{"formula": "SnWS2Se2", "sg": "P-6m2, #187", "xc": "vdW-DF-cx", "density of states within about 0.2 eV of the Fermi energy [states/eV per atom]": 0.328}
{"formula": "PtSn4-type IrSn4", "case": "-0.75% biaxial strain in the (001) plane", "xc": "PBEsol", "remark": "doubtful", "density of states within about 0.2 eV of the Fermi energy [states/eV per atom]": 0.449, "strain energy [meV atom⁻¹]": 1.076}
{"formula": "MgZnO2", "sg": "P3m1", "case": "P3m1 order with 17% unlike pairs", "xc": "LDA", "remark": "doubtful: it includes the strain energy of another functional's geometry", "enthalpy of formation [eV per atom]": -2.18}
{"formula": "Ca6AuAl", "sg": "C2/m", "xc": "PET-OMAD-S (machine-learned potential)", "enthalpy of formation [eV per atom]": -0.19}
{"formula": "TaGeSi", "sg": "P3_212, #153", "xc": "PBE", "cell volume per atom [Å3/atom]": 15.5}
{"formula": "Nb2O5", "sg": "I4/mmm", "case": "at 2 GPa", "xc": "r2SCAN", "remark": "doubtful", "unit cell dimension c [angstrom]": 9.512}
{"formula": "ordered W0.8Mo0.2N", "sg": "Amm2, #38", "case": "-1% uniaxial strain along [010]", "xc": "PBE", "cell volume per atom [Å3/atom]": 10.3}
{"formula": "B2 TiZn", "xc": "PET-OMat-S (machine-learned potential)", "modulus of rigidity (Hill average) [GPa]": 50.67, "aggregate Young's modulus Y (VRH) [GPa]": 132.0, "elastic tensor component C11 [GPa]": 136.9, "elastic tensor component C12 [GPa]": 98.65, "elastic tensor component C44 [GPa]": 94.90, "Hill-averaged Poisson ratio": 0.302}
{"formula": "Bi2Te2Se", "sg": "R-3m, #166", "case": "-1.5% biaxial strain in the (0001) plane", "xc": "PBE+D3(BJ)", "softest optical mode frequency at q = 0 (negative if unstable) [1/cm]": 42.12}
{"formula": "Ni2MnHg", "sg": "Fm-3m, #225", "xc": "PBE", "density of states within about 0.2 eV of the Fermi energy [states/eV per atom]": 0.665, "Fermi velocity averaged over the Fermi surface [10⁵ m/s]": 4.295, "spin polarisation of the electronic states near the Fermi level [%]": -37.85, "largest local magnetic moment (spin contribution) [μ_B]": 3.618}
{"formula": "Al6PAs5", "sg": "Cm", "xc": "PBEsol", "enthalpy of formation [eV per atom]": -0.46}
{"formula": "ordered Ga0.5Al0.5P0.5Sb0.5", "sg": "Pmm2, #25", "xc": "HSE06", "remark": "doubtful: the step to a band edge, which was taken from another method's bands, may not hold here", "computed direct band gap [eV]": 1.091}
{"formula": "Ti2SSe3", "sg": "P3m1", "case": "on the lattice of Mo2SSe3", "xc": "r2SCAN+rVV10", "density of states within about 0.2 eV of the Fermi energy [states/eV per atom]": 0.201}
{"formula": "ordered In0.5Ga0.5AlO3", "sg": "Cm, #8", "case": "-0.5% biaxial strain in the (001) plane", "xc": "PBE", "electron effective mass [mₑ]": 0.28}
{"formula": "FePTe3", "case": "isolated sheet, +4% uniaxial strain in its plane, at right angles to a shortest lattice vector, other dimensions held", "xc": "LDA", "mean NN distance [angstrom]": 2.445, "distance between the outermost atomic planes [angstrom]": 2.900, "distance from phosphorus to the closest atom in its first coordination shell [angstrom]": 2.149, "distance from phosphorus to the furthest atom in its first coordination sphere [angstrom]": 2.149}
{"formula": "TiTaMo2", "sg": "Imm2", "case": "+1% biaxial strain in the (100) plane", "xc": "SevenNet-0 (machine-learned potential)", "strain energy [meV atom⁻¹]": 1.812, "half-trace of the in-plane stress tensor (compression negative) [GPa]": 1.752}
{"formula": "AlH3", "sg": "R-3c, #167", "case": "-0.75% biaxial strain in the (10-10) plane", "measured": "unstrained AlH3 (R-3c): optical gap 3.72 eV (powder, UV-vis diffuse reflectance absorption edge)", "xc": "GW (G0W0 from PBE)", "computed direct band gap [eV]": 4.842}
{"formula": "BiSbSeTe2", "sg": "R3m, #160", "xc": "r2SCAN+D4", "computed energy gap [eV]": 0.18}
{"formula": "In2Ga2Al3P7", "sg": "I-4m2, #119", "xc": "SevenNet-l3i5 (machine-learned potential)", "B0 [GPa]": 70}
{"formula": "V3WO8", "sg": "Cmmm", "xc": "PET-OMat-S (machine-learned potential)", "B0 [GPa]": 191}
{"formula": "alpha-Li2O", "case": "+2.4% biaxial strain in the (001) plane", "measured": "unstrained Li2O (Fm-3m): volume 8.23 Å³/atom (diffraction)", "xc": "PBEsol", "cell volume per atom [Å3/atom]": 8.3}
{"formula": "Ti2Nb2CN3", "sg": "Pmmm, #47", "case": "+1% biaxial strain in the (100) plane", "xc": "RPBE", "remark": "doubtful: the k-mesh, or the interpolation on it, may be too coarse", "density of states within about 0.2 eV of the Fermi energy [states/eV per atom]": 0.405}
{"formula": "GeWO5", "sg": "Amm2, #38", "xc": "PBE", "density of states within about 0.2 eV of the Fermi energy [states/eV per atom]": 0.123}
{"formula": "ordered W0.25Mo0.75S0.25Te1.75", "sg": "Pm, #6", "case": "+4.5% shear strain between [010] and [001]", "xc": "optB88-vdW", "density of states within about 0.4 eV of the Fermi energy [states/eV per atom]": 0.340, "strain energy [meV atom⁻¹]": 2.534, "shear stress [GPa]": 0.653}
{"formula": "SnOS", "sg": "P213", "xc": "PBEsol", "softest optical mode frequency at q = 0 (negative if unstable) [1/cm]": 104.0}
{"formula": "VSiCSn", "sg": "R3m", "xc": "rev-vdW-DF2", "enthalpy of formation [eV per atom]": 0.47}
{"formula": "WRuIrCo", "sg": "Pmmm, #47", "case": "-1.5% uniaxial strain along [100]", "xc": "PBEsol", "remark": "without LO-TO splitting", "ω_max(Γ) [1/cm]": 224}
{"formula": "ordered NaCl0.75Br0.25", "sg": "I4/mmm, #139", "case": "+0.75% biaxial strain in the (100) plane", "xc": "MACE-MPA-0+D3(BJ) (machine-learned potential)", "strain energy [meV atom⁻¹]": 0.463, "half-trace of the in-plane stress tensor (compression negative) [GPa]": 0.422}
{"formula": "WSiC2", "sg": "Pmn21", "case": "+1.5% biaxial strain in the (010) plane", "xc": "LDA", "density of states within about 0.2 eV of the Fermi energy [states/eV per atom]": 0.432}
{"formula": "SrCaTiFeO6", "sg": "F-43m, #216", "xc": "PBE", "magnetic moment [Bohr magnetons per atom]": 0.20}
{"formula": "Hg3Bi2S2Cl8", "sg": "C2/m, #12", "case": "-2% biaxial strain in the (001) plane", "measured": "unstrained Hg3Bi2S2Cl8 (C2/m): volume 26.40 Å³/atom (293 K, diffraction)", "xc": "r2SCAN+D3(BJ)", "cell volume per atom [Å3/atom]": 26.2}
{"formula": "VNiSi", "sg": "F-43m, #216", "xc": "PBEsol", "remark": "without LO-TO splitting", "ω_max(Γ) [1/cm]": 337}